DFT results

At the PET-OMAD-S (machine-learned potential) level, breithauptite (nickel antimonide) (space group P6<sub>3</sub>/mmc, No. 194) shows a C44 of 64.41 GPa, a Voigt-Reuss-Hill Poisson ratio ν<sub>VRH</sub> of 0.298, a longitudinal sound velocity v<sub>l</sub> (polycrystalline) of 4.558 km s⁻¹, a polycrystalline shear wave velocity of 2.445 km s⁻¹ and an elastic Debye temperature θ<sub>D</sub> of 316.9 K.

At the GGA-PBEsol level, Rh<sub>3</sub>Ti (space group Pm-3m, No. 221) shows a bulk modulus K of 261 GPa.

At the GGA-PBE level, ordered PbTe<sub>0.25</sub>S<sub>0.75</sub> (space group Pm-3m, No. 221) shows a volume per atom of 29.5 Å3/atom.

According to MACE-MPA-0 (machine-learned potential), Au2PdSn (space group P-6m2) has a volume per atom of 21.8 Å3/atom.

According to GGA-PBEsol, Ba2ZnWO6 (space group Fm-3m) (at 4 GPa) has an a of 8.019 angstrom, a ρ<sub>calc</sub> of 7.984 g/cm3, a mean distance to the closest neighbouring atom of 2.122 angstrom, a smallest first-neighbour distance of tungsten of 1.922 angstrom, a distance from tungsten to the furthest atom in its first coordination sphere of 1.922 angstrom and a volume change of -2.580 %. In experiments on Ba2ZnWO6 (Fm-3m) at ambient pressure, a = 8.118 Å (powder XRD).

At the r²SCAN level, antifluorite potassium telluride (-1% uniaxial strain along [001]) shows a calculated E<sub>g</sub>^dir of 2.640 eV.

According to GGA-PBEsol, ZnBeS<sub>2</sub> (space group P-4m2, No. 115) (-3.6% uniaxial strain along [001]) has an electron band mass of 0.55 m_0.

According to GGA-PBEsol, VZrTiN3 (space group I4mm) has a ρ<sub>calc</sub> of 6.399 g/cm3, a mean distance to the closest neighbouring atom of 2.053 angstrom, an a of 3.050 angstrom, a cell parameter along the c axis of 12.94 angstrom and an average of the 6 shortest interatomic distances from the V site of 2.154 angstrom.